TaMoRh8 in Cmmm, -1% biaxial strain in the (001) plane; PET-OMat-S (machine-learned potential); average volume per atom 14.5 Å^3/atom
ordered ZrS0.5Se1.25Te0.25 in P3m1, under biaxial strain of -1.5% in the (0001) plane; r2SCAN+D3(BJ); average volume per atom 24.8 Å^3/atom
Fr2NiH4 (francium nickel hydride) in I4/mmm; r2SCAN+rVV10; average volume per atom 23.4 Å^3/atom
Ga4Al2N5P in Cm, at 2 GPa; r2SCAN meta-GGA; average volume per atom 12.3 Å^3/atom
ordered HgS0.25Te0.75 in P3m1; PET-OMat-S (machine-learned potential); average volume per atom 34.4 Å^3/atom
Mn2Al intermetallic in I4/mmm, under biaxial strain of +0.5% in the (110) plane; MACE-MPA-0 (machine-learned potential); average volume per atom 11.8 Å^3/atom
MoSn3S5Se3 in Cm; DFT (PBEsol); average volume per atom 23.9 Å^3/atom
NiCo2Ge2 (nickel cobalt germanide) in Pmma; vdW-DF3-opt1; average volume per atom 12.2 Å^3/atom
Pd7Pb intermetallic in Fm-3m, at p = 8 GPa; DFT (PBEsol); average volume per atom 14.9 Å^3/atom
TiCo4Pt intermetallic in F-43m, under biaxial strain of -0.5% in the (111) plane; EAM (force field); average volume per atom 12.5 Å^3/atom
C10H14O4Pt in P-1, at p = 4 GPa; r2SCAN+D3(BJ)-ATM+SOC; average volume per atom 7.7 Å^3/atom [experiment: C10H14O4Pt (P-1) at ambient pressure: volume 9.54 Å³/atom (200 K, diffraction)]
AuCu3Sn4 in C2/m, -1.6% biaxial strain in the (100) plane; DFT (PBEsol); average volume per atom 19.0 Å^3/atom
V2C (divanadium carbide) in I4/mcm; PET-OMAD-S (machine-learned potential); average volume per atom 9.6 Å^3/atom [experiment: V2C (Pbcn): volume 10.99 Å³/atom (diffraction)]
Cr4CoNiB4 (chromium cobalt nickel boride) in Pmmm, under biaxial strain of +1% in the (100) plane; MACE-MPA-0 (machine-learned potential); average volume per atom 8.8 Å^3/atom
MnAl3 in P42/mnm, -0.8% biaxial strain in the (001) plane; PET-OMat-S (machine-learned potential); average volume per atom 16.1 Å^3/atom
Pd2Ge (palladium germanide) in P63/mmc; r2SCAN meta-GGA; average volume per atom 15.0 Å^3/atom